r²SCAN+U predicts that Mn5O8 [P63mc] (remark: the magnetic order is undecided) has a maximum local magnetic moment of 3.91 μB, a volume magnetization μ_0M of 1.58 T and an E(lowest non-FM order) − E(FM) of 1 meV per magnetic atom. As measured, Mn5O8 (C2/m) has an ordered moment of 3.8 μB (for Mn, 9 K, neutron powder diffraction).

r²SCAN gives VSi2O6 [P-1] (remark: the magnetic order is undecided) a maximum local magnetic moment of 0.76 μB, a volume magnetization μ_0M of 0.11 T and an E(lowest non-FM order) − E(FM) of 0.0 meV per magnetic atom.

r²SCAN predicts that ZrMn6AlSn5 [P-6m2] has a maximum local magnetic moment of 3.52 μB, a volume magnetization μ_0M of 0.00 T, an unsigned degree of spin polarisation at E_F of 0.00 % and an E(lowest non-FM order) − E(FM) of -25 meV per magnetic atom.

PBEsol gives Ni8RhGa [Cmmm] a maximum local magnetic moment of 0.65 μB, a volume magnetization μ_0M of 0.49 T, an unsigned degree of spin polarisation at E_F of 66 % and an E(lowest non-FM order) − E(FM) of 6 meV per magnetic atom.